ScBiSb<sub>2</sub>Te<sub>6</sub>, neutral vacancy on the Te sublattice (V<sub>Te</sub>) (site 2 of 6) in a sheet, 20-atom cell by hybrid DFT (HSE06) => computed largest gap near E<sub>F</sub> 0.590 eV, computed electronic gap between occupied and empty levels 0.590 eV
Sr<sub>2</sub>CaO<sub>3</sub> in P-3m1, N-for-O substitution (N<sub>O</sub>) (next to 3 Ca and 3 Sr), under -2.4% of biaxial strain in the (0001) plane ({111} on the underlying cubic axes), 16.7% N by PBE0 => computed largest gap near E<sub>F</sub> 1.377 eV, computed electronic gap between occupied and empty levels 0.000 eV, net spin magnetization integrated over the cell 1 μB, highest spin moment of any atom 0.702 μB
HfTiZr<sub>2</sub>O<sub>8</sub> in I-42m, neutral Ti-on-Zr antisite defect (Ti<sub>Zr</sub>), 48-atom cell by DFT-PBEsol => computed largest gap near E<sub>F</sub> 3.143 eV, computed electronic gap between occupied and empty levels 3.143 eV
spinel trisilicon tetranitride, C-for-N substitution (C<sub>N</sub>), 3.12% C by optB88-vdW => computed largest gap near E<sub>F</sub> 2.641 eV, computed electronic gap between occupied and empty levels 0.000 eV [measured: undoped Si3N4 (Fd-3m): band gap = 4.85 eV (powder, soft X-ray emission and absorption)]
AlCl3, Si substituting for Al in a sheet, 1 in 8 by WC => computed largest gap near E<sub>F</sub> 2.545 eV, computed electronic gap between occupied and empty levels 0.477 eV
MgZn<sub>2</sub>HgSe<sub>4</sub> in Pmm2 by DFT-PBE => computed largest gap near E<sub>F</sub> 0.690 eV, computed electronic gap between occupied and empty levels 0.690 eV
BiSb<sub>3</sub>Te<sub>6</sub>, 2D slab by DFT-PBE => computed largest gap near E<sub>F</sub> 0.729 eV, computed electronic gap between occupied and empty levels 0.729 eV
InGaSSe in R3m by HSE06@PBE => computed largest gap near E<sub>F</sub> 1.212 eV, computed electronic gap between occupied and empty levels 1.212 eV